Simulation summary

Task: estimate the rev-vdW-DF2 result for YPt3Ge (P4mm, no. 99).
Answer: density of states within about 0.2 eV of the Fermi level 0.411 states/eV per atom

Task: estimate the PBEsol result for TiNbAl (P63/mmc) (+1.2% shear strain between [11-20] and [1-100]).
Answer: density of states within about 0.2 eV of the Fermi level 0.464 states/eV per atom, energy relative to the unstrained cell 0.574 meV/atom and shear stress 0.943 GPa

Task: estimate the r2SCAN result for ZnPbTe2 (P-4m2, no. 115).
Answer: density 5.912 g/cm³, mean distance to the nearest neighbour 2.797 Å, mean distance from Zn to its 4 nearest neighbours 2.684 Å and mean distance from Pb to its 4 nearest neighbours 3.138 Å

Q: What does MACE-MPA-0 (machine-learned potential) give for Sr2Zn4AlInSi2 (C2, no. 5)?
A: The bulk modulus is 55 GPa.

Q: What does PBEsol give for ilmenite-type magnesium metagermanate (+0.5% uniaxial deformation along [0001])?
A: The volume is 9.8 Å³/atom.
In experiments on unstrained MgGeO3 (R-3), the volume is 9.67 Å³/atom (diffraction).

Task: estimate the LDA result for CdHgTe2 (P3m1, no. 156) (remark: doubtful: it includes the strain energy of another functional's geometry).
Answer: formation energy -0.20 eV/atom

Task: estimate the LDA result for Ge4S3Te (C2/m).
Answer: volume 20.7 Å³/atom

Q: What does PBEsol give for V3In (P4/mmm, no. 123)?
A: The calculated band gap is 0.00 eV.
In experiments on V3In (phase not stated), the band gap is 0 eV (a metal, no gap).

Task: estimate the PBEsol result for VNO (I41md).
Answer: hole mass (harmonic mean over directions) 0.346 m_e

Q: What does PBEsol give for CsGaTe2 (P-1)?
A: The mean electron effective mass is 0.52 m_e.

Q: What does PET-OMat-S (machine-learned potential) give for Ni3Co4Ge2 (P-3m1, no. 164)?
A: The volume is 11.4 Å³/atom.

Task: estimate the PBEsol result for TiSi2O6 (P-31m, no. 162).
Answer: lowest optical phonon at the zone centre (negative if imaginary) 274.5 cm⁻¹, mean electronic relative permittivity 5.340, long-wavelength refractive index (mean over directions) 2.311 and birefringence (extraordinary less ordinary index) 0.208

Task: estimate the PBEsol result for Ga5PSb4 (I-4).
Answer: lowest optical phonon at the zone centre (negative if imaginary) 68.28 cm⁻¹, mean lattice thermal conductivity at 300 K 15.20 W/(m K), lattice thermal conductivity across the c axis at 300 K 15.29 W/(m K), lattice thermal conductivity along the c axis at 300 K 15.02 W/(m K) and mean lattice thermal conductivity at 300 K with a single isotope of each element 15.40 W/(m K)

Task: estimate the PBEsol result for Sn3GeO8 (P-4m2) (+1% biaxial strain in the (110) plane).
Answer: volume 13.1 Å³/atom

Q: What does HISS give for NbRh5 (Cmmm, no. 65) (biaxially strained by +2.4% in the (001) plane)?
A: The calculated band gap is 0.00 eV.

Task: estimate the HSE06 result for CdZnSSe (P3m1) (-2.4% biaxial strain in the (0001) plane, other dimensions held) (remark: without LO-TO splitting).
Answer: highest zone-center phonon frequency 347 cm-1